In2B3NAs4 [R3m] | DFT-PBE | density of states within about 0.2 eV of the Fermi level: 0.210 states/eV per atom
In2Ga3PSb4 [R3m], -3% biaxial strain in the (10-10) plane, other dimensions held | DFT-PBE | mean distance to the nearest neighbour: 2.589 Å | shortest distance from P to its first shell of neighbours: 2.349 Å | longest distance from P to its first shell of neighbours: 2.616 Å
CuInW2O8 [C2/c], +6.75% [001]/[010] shear strain | DFT-PBEsol | calculated smallest direct gap: 0.667 eV
Cd4Te3Se [P-43m] | PBE0 | calculated band gap: 2.07 eV
WVN2 [Pmm2] | DFT-PBEsol | volume: 9.3 Å³ per atom
Ni7Si4 [P-6m2] | PET-OMat-S (machine-learned potential) (remark: without LO-TO splitting) | highest zone-center phonon: 426 cm⁻¹
1T-PtS2, keeping the PtSe2 lattice | PBE+D3(BJ) | mean distance to the nearest neighbour: 2.448 Å | mean distance from the S site to its 3 nearest neighbours: 2.448 Å
D022 TaGa3 | PET-MAD-S 1.6 (machine-learned potential) | volume: 15.4 Å³ per atom; vs experiment: volume 16.05 Å³/atom (diffraction)
As6SSe4Te4, atomically thin sheet | DFT-PBEsol (remark: doubtful) | ionization energy: 5.18 eV
NiAs-type MgSe | r²SCAN+D3(BJ) | formation energy: -1.48 eV per atom; vs experiment: MgSe (phase not stated): formation enthalpy -1.414 eV/atom
GeSi5 [P31m], on the lattice of SnSi5 | HSE03 | calculated smallest direct gap: 1.034 eV
SmNi2B2 [C2/c] | DFT-PBE | formation energy: -0.52 eV per atom
In2GaAlAs2P2 [Pmm2] | DFT (LDA) | electron effective mass: 0.07 electron masses
AsTaO4 [Cmmm] | optB86b-vdW | calculated smallest direct gap: 1.224 eV
ScAlO3 [R3m] | SCAN | calculated band gap: 4.55 eV
ScGaAl2N4 [Cm], -4.5% [010] uniaxial strain | DFT-r2SCAN | hole mass (harmonic mean over directions): 1.100 m_e | energy relative to the unstrained cell: 21.77 meV/atom | uniaxial stress, positive in tension: -13.55 GPa
Ga3PAs2 [Pmm2], +1% biaxial strain in the (100) plane | HSE06@PBE | calculated smallest direct gap: 1.539 eV
ZrTi5N4O6 [Cm] | MACE-MPA-0+D3(BJ) (machine-learned potential) (remark: without LO-TO splitting) | highest zone-center phonon: 693 cm⁻¹
Pt2Bi [P4/nmm], (100) in-plane biaxial strain of +1% | DFT-PBE | volume: 20.1 Å³ per atom
monoclinic GaInO3 | DFT-PBE | formation energy: -1.72 eV per atom
ScSbSe2Te [R3m], +0.75% uniaxial strain along [1-100] | PBE+D3(BJ) | lattice constant a: 4.004 Å | lattice constant c: 28.57 Å | density: 5.708 g/cm³ | mean distance to the nearest neighbour: 2.791 Å | shortest distance from Te to its first shell of neighbours: 2.838 Å | longest distance from Te to its first shell of neighbours: 2.842 Å
PdSi [Fm-3m] | DFT-PBE | density: 6.887 g/cm³ | mean distance to the nearest neighbour: 2.531 Å | lattice constant a: 5.062 Å | shortest distance from Pd to another atom: 2.531 Å; vs experiment: PdSi (Pnma): density 7.69 g/cm³
HgZnSeTe [R3m] | DFT (LDA) | volume: 27.4 Å³ per atom
NbMoS2Se2 [P3m1] | SCAN (remark: doubtful: it includes the strain energy of another functional's geometry) | formation energy: -0.91 eV per atom